Computed values

Ta2AsP in Imm2, orthorhombic, Hf-on-Ta substitution (Hf_Ta) (next to 2 As and 4 P), 5.56% Hf doping / r2SCAN meta-GGA / DOS near EF (about ±0.4 eV) 0.191 states/eV per atom
chalcopyrite GaInP2 in I-42d, tetragonal, (110) surface plane, film thickness 4.0 Å / HSE06@PBE / calculated band-gap energy 2.5 eV [experimental value: bulk GaInP2 (alloy, F-43m): band gap 1.9 eV (295 K)]
Ti-Zn-Ga compound TiZnGa2 in P4/mmm, tetragonal, neutral vacant Ti site (Vac_Ti), 32-atom supercell, referenced to the pure elements / DFT (PBE) / formation enthalpy 1.6 eV
WNbSe3Te in P3m1, trigonal, Bi-on-Nb substitution (Bi_Nb), sublattice concentration 1/4 / vdW-DF-cx (remark: doubtful: it includes the strain energy of another functional's geometry) / ΔE_sub 3.4 eV
InGaN2 (indium gallium nitride) in P3m1, trigonal, Cd-on-Ga substitution (Cd_Ga) (site 3 of 3), sublattice concentration 1/9 / DFT (PBE) (remark: doubtful) / M_tot per cell 0.319 Bohr magnetons / largest atomic spin magnetic moment 0.032 Bohr magnetons
Sc5AlN6 in C2/m / DFT (PBE) (remark: without LO-TO splitting) / top zone-centre optical mode 656 cm-1
SnSi3 (tin silicide) in R3m, rhombohedral, (11-20) surface plane, H-terminated 6.1 Å slab / DFT (PBE) / ionization energy 4.8 eV
TaNbRe2Si8 in P-1 / LAK / DOS near EF (about ±0.4 eV) 0.168 states/eV per atom
CsK in Pm-3m / r2SCAN meta-GGA / atomic volume 98 A^3/atom
InCo3BiS2 (indium cobalt bismuth sulfide) in R-3m, rhombohedral, Sn-on-Bi substitution (Sn_Bi), sublattice concentration 1/4 / DFT (PBEsol) / lattice parameter along the a axis 5.314 Å / unit-cell edge length c 13.27 Å / average distance from the impurity site to the 8 nearest atoms 2.688 Å / volume change per atom -0.982 %
InAlGaN3 in Cm / PBEsol+D3(BJ) / E_form -0.9 eV atom⁻¹
Ga2AlIn3P3As3 in P31m, trigonal, (10-10) surface plane, film thickness 6.2 Å / DFT (PBE) / nearest-neighbor distance averaged over all atoms 2.452 Å / separation of the film's two opposite outermost atomic planes 4.830 Å / shortest interatomic distance 2.350 Å
Zr-Ta-Mo compound ZrTaMo in Cmmm, orthorhombic, (010) surface plane, film thickness 13.9 Å / WC / DOS near EF (about ±0.2 eV) 1.292 states/eV per atom
TiPtSi2 (titanium platinum silicide) in Pmn21, orthorhombic, (100) surface plane, film thickness 8.0 Å / r2SCAN meta-GGA / nearest-neighbor distance averaged over all atoms 2.496 Å / separation of the film's two opposite outermost atomic planes 6.206 Å / shortest interatomic distance 2.441 Å
CsCaYTe3 (cesium calcium yttrium telluride) in Cmcm, orthorhombic / DFT (PBE) / lattice parameter along the a axis 4.757 Å / b 17.42 Å / unit-cell edge length c 12.27 Å
AlIn3P4 (aluminum indium phosphide) in P-43m, cubic, Si-on-Al substitution (Si_Al), sublattice concentration 1/4 / r2SCAN meta-GGA / ΔE_sub 2.4 eV
In2GaAl2P5 (indium gallium aluminum phosphide) in Cm, monoclinic, Si-on-P substitution (Si_P) (site 3 of 5), sublattice concentration 1/15 / LAK (remark: doubtful: it includes the strain energy of another functional's geometry) / ΔE_sub 2.3 eV
Ni in Fm-3m, (110) surface, 18.4 Å film / DFT (PBEsol) / work function φ 4.6 eV [experimental value: work function 5.04 eV (fcc, single crystal, (110) face, photoemission)]
Ge2Si in C2/m, monoclinic, (100) surface plane, H-terminated 12.0 Å slab / DFT (PBE) / z_max − z_min of the non-H nuclei in the slab 9.972 Å / minimum interatomic distance excluding H atoms 2.367 Å
CdMnTe2 (cadmium manganese telluride) in P3m1, trigonal, (11-20) surface plane, film thickness 6.8 Å / HSE06 hybrid DFT (remark: not the ground state) / largest atomic spin magnetic moment 4.498 Bohr magnetons
Al-Cu compound Al2Cu in Pmmm, orthorhombic, (110) surface plane, film thickness 6.5 Å / MS2 (remark: doubtful: it includes the strain energy of another functional's geometry) / surface energy per unit area 1.1 J m-2
Y3Sc4N7 (yttrium scandium nitride) in R3m, rhombohedral, Al-on-Y substitution (Al_Y) (site 3 of 3), sublattice concentration 1/9 / DFT (PBEsol) (remark: doubtful: it relaxed to a cell whose proportions differ from the given one's by over 8%) / calculated HOMO-LUMO gap 0.000 eV
TaNbC2 (tantalum niobium carbide) in P-6m2, hexagonal, W-on-Ta substitution (W_Ta), sublattice concentration 1/8 / DFT (PBE) / DOS near EF (about ±0.4 eV) 0.395 states/eV per atom
Ge5C3 in P-43m, cubic / PET-OMat-S (machine-learned potential) / bulk modulus 125 GPa